DFT results

PET-MAD-S 1.6 (machine-learned potential) run on high-pressure clinoenstatite (magnesium metasilicate) in No. 15, at 4 GPa (remark: without LO-TO splitting) finished: top zone-centre optical mode = 1065 cm^-1; vs observed: MgSiO3 (R-3) at ambient pressure: highest zone-centre phonon = 802 cm⁻¹ (powder, 293 K, Raman spectroscopy)
rVV10 run on SnSe2 in R-3m finished: lowest Γ-point phonon frequency excluding acoustic modes (imaginary reported as negative) = 93.45 cm^-1
LDA run on strontium silver oxide (SrAgO2) in No. 12, +1.2% uniaxial strain along [001] finished: E(ε) − E(0) = 0.510 meV per atom, σ (uniaxial, tension positive) = 1.068 GPa
r2SCAN+rVV10 run on HfZrSe2Te2 in P-6m2 finished: E_f = -1.1 eV atom⁻¹
rVV10 run on ZrTiV2S8 in C2/m (remark: doubtful: the cell and its end members may not have kept one structure) finished: ΔE_mix vs. P2/m TiVS4 and P2/m ZrVS4 = 7.107 meV per atom
GLLB-SC run on Mg2Sn2Se3Te in No. 8, -3% biaxial strain in the (100) plane, other dimensions held finished: computed energy band gap = 0.7 eV
PET-OMat-S+D3(BJ) (machine-learned potential) run on In4PAsSb2 in Pmm2 finished: V/N = 31 Å³/atom
r²SCAN run on inverse Heusler Fe2CoSi in F-43m (remark: without LO-TO splitting) finished: top zone-centre optical mode = 343 cm^-1
MACE-MPA-0 (machine-learned potential) run on NaAgC2 in P4/mmm finished: lowest Γ-point phonon frequency excluding acoustic modes (imaginary reported as negative) = 123.3 cm^-1
LDA run on B2 cobalt monosilicide finished: density of states N(E) averaged over approximately E_F ± 0.2 eV = 1.019 states/eV per atom, average v_F = 2.564 10⁵ m/s, spin polarization near the Fermi level = -21.28 %, maximum local spin moment = 0.157 Bohr magnetons, E − E(P213) = 216.5 meV per atom
r²SCAN run on potassium lithium arsenide (KLi2As) in No. 59 finished: E_f = -0.7 eV atom⁻¹
r2SCAN+SOC run on ordered GaP0.5Sb0.5 in No. 160 finished: V/N = 24 Å³/atom
GGA-PBEsol run on cubic calcium hexafluorozirconate in No. 225 finished: V/N = 19 Å³/atom
GGA-PBEsol run on Mg4RhNi in I422 finished: E_f = -0.2 eV atom⁻¹
HSE06+D3 run on copper(I) cyanide (CuCN) in No. 160 finished: V/N = 18 Å³/atom
GGA-PBEsol run on MgZr2Rh in P4mm, at 1.5 GPa finished: V/N = 19 Å³/atom
GGA-PBEsol run on potassium scandium indium chloride (K2ScInCl6) in No. 148 finished: E_f = -1.9 eV atom⁻¹
r²SCAN run on K2Ca2BiAs in P4mm, +0.75% biaxial strain in the (001) plane finished: perpendicular strain ε_⊥ along the (001) normal = -0.654 %
rVV10 run on Ti2Mo2Se5Te3 in P3m1 finished: E_f = -0.6 eV atom⁻¹
evGW@r2SCAN run on lithium aluminum selenide (LiAlSe2) in No. 122 finished: computed energy band gap = 4.9 eV; vs observed: LiAlSe2 (Pna21): band gap = 3.6 eV (powder, optical band gap)
GGA-PBEsol run on potassium rubidium fluoride (KRb2F3) in No. 139 finished: lowest Γ-point phonon frequency excluding acoustic modes (imaginary reported as negative) = -121.8 cm^-1, average electronic part of the relative permittivity = 1.859, polarization-averaged long-wavelength refractive index = 1.363, n_e − n_o = -0.022
rigid-ion Morse (force field) run on MgSc2ZrO6 in R3 finished: K_0 = 184 GPa
GGA-PBEsol run on cobalt aluminum fluoride (CoAlF6) in No. 148 finished: K_0 = 33 GPa
r2SCAN+rVV10 run on HfMoSe3Te in No. 156 (remark: without LO-TO splitting) finished: top zone-centre optical mode = 329 cm^-1